{"compound": "Ca1 O4 Rh2", "space_group": "Pnma, orthorhombic", "method": "r²SCAN", "volume [Å³/atom]": 10.8, "experiment": "volume 10.48 Å³/atom (diffraction)"}